DFT results

crystal; space group; case; method; remark; result; experiment
C10H6F6N2O2; P-1; -; r2SCAN+D4; -; harmonic mean of the directional hole effective masses 5.222 m_0; -
CaHgGe; P4/nmm; -; DFT (r2SCAN); -; heat of formation -0.4 eV per atom; -
SnBi4S7; Cm; on the lattice of GeBi4S7; hybrid DFT (HSE06); -; calculated E_gap 0.7 eV; -
Lu5Se4O; I4/mmm; -; SevenNet-l3i5 (machine-learned potential); -; atomic volume 21 Å³ per atom; -
C4Cl4S3; P-1; -; rVV10; -; electron effective mass 1.83 m_0; -
C16H16N2Te4; P-1; -; rVV10; doubtful: the gap is so narrow that the bands may be inverted; electron effective mass 0.79 m_0; -
MgHgS2; C2/c; -; MACE-MPA-0+D3(BJ) (machine-learned potential); -; wavenumber of the lowest-lying optical phonon at the Brillouin zone centre (negative if imaginary) 22.78 cm-1; -
UBi2O6; P-3m1; +1% biaxial strain in the (0001) plane; DFT (r2SCAN); -; "lattice parameter a 3.940 angstrom; unit-cell parameter c 9.389 angstrom; ρ 9.892 g cm⁻³; average nearest-neighbor distance 2.199 angstrom; min. U–1NN distance 1.979 angstrom; longest U bond length in the first coordination shell 1.979 angstrom"; -
rock-salt TaC; Fm-3m; -; DFT (LDA); -; "electronic DOS in a window of about ±0.2 eV centered on the Fermi energy 0.306 states/eV per atom; average Fermi velocity 9.644 10⁵ m/s"; -
Na2PdNiO4; P2/m; spins parallel; DFT (LDA); -; net spin moment 0.2 μB/atom; -
ScTiSnN; P-3m1; -; PET-MAD-S 1.6 (machine-learned potential); -; "elastic stiffness coefficient c44 90.39 GPa; ν (Hill average) 0.215; longitudinal sound velocity vl (polycrystalline) 6.189 km s⁻¹; transverse acoustic velocity vT in polycrystalline form 3.727 km s⁻¹; θD from the mean sound velocity 491.9 K"; -
YSiO; R-3m; -; hybrid DFT (HSE06); -; "calculated lowest direct bandgap 1.557 eV; harmonic mean of the directional hole effective masses 0.777 m_0; median optical excitation energy 4.532 eV"; -
GaBSb2; R3m; -; PET-OMat-S (machine-learned potential); -; heat of formation 0.3 eV per atom; -
Ba2UMnS6; Fm-3m; +0.5% uniaxial strain along [110]; HISS; -; calculated E_gap 1.2 eV; -
AgCuZnSiSe4; I-4; -; PET-OMAD-S (machine-learned potential); -; bulk elastic modulus 66 GPa; -
RhSn2; Fm-3m; -; vdW-DF3-opt2; -; atomic volume 21 Å³ per atom; RhSn2 (I4/mcm): volume = 19.37 Å³/atom (diffraction)